First-principles data

Formula	Space group	System	Method	Remark	Result	observed
β-MoB	-	(001) slab, 9.2 Å film	CHGNet 0.3.0 (machine-learned potential)	-	surface energy per unit area 2.1 J/m²	-
TaNb3N4Br4	P3m1	-	PBE+D3(BJ)	-	volume per atom 17 Å³ per atom	-
CoAl	C2/m	(001) surface, 7.8 Å film	GGA-PBEsol	-	work function Φ 4.4 eV	-
NbW	Cmme	(010) slab, 9.1 Å film	GGA-PBEsol	-	work function Φ 4.7 eV	-
Ga2Al2PAs3	P3m1	Te substituting for As (next to 3 Al and 1 Ga), 8.33% Te	r2SCAN+D3(BJ)	-	calculated maximum gap around the Fermi energy 1.248 eV; calculated energy gap between occupied and unoccupied states 0.000 eV	-
Ge	-	(111) slab, 10.0 Å film, hydrogen-capped	r²SCAN	-	calculated bandgap 0.6 eV	-
PdCd3	Pm-3m	(111) surface, 7.2 Å film	GGA-PBE	doubtful: the k-mesh, or the interpolation on it, may be too coarse	average DOS within approximately ±0.2 eV of the Fermi level 0.439 states/eV per atom	-
alpha-PbO2-type SnO2	Pbcn	Sb substituting for Sn, 1 in 8	BLYP	doubtful: it includes the strain energy of another functional's geometry	substitution energy E_sub 1.0 eV	-
TaAl	P4/mmm	neutral Ta interstitial, 32-atom cell	LDA	-	average DOS within approximately ±0.4 eV of the Fermi level 0.529 states/eV per atom	-
Ni2PAs	C2/m	(010) slab, 7.0 Å film	RPBE	doubtful: it includes the strain energy of another functional's geometry	surface energy per unit area 0.8 J/m²	-
beta-Ga2O3	C2/m	(100) slab, 11.9 Å film	HSE06@PBE	-	electron affinity χ 4.4 eV	electron affinity 4 eV (single crystal, (100) face, photoemission spectroscopy)
Ta2Mo2AsP3	Cm	(010) slab, 6.6 Å film	GGA-PBEsol	-	⟨dNN⟩ 2.432 Å; z_max − z_min of the slab's atomic positions 5.394 Å; shortest interatomic distance 2.355 Å	-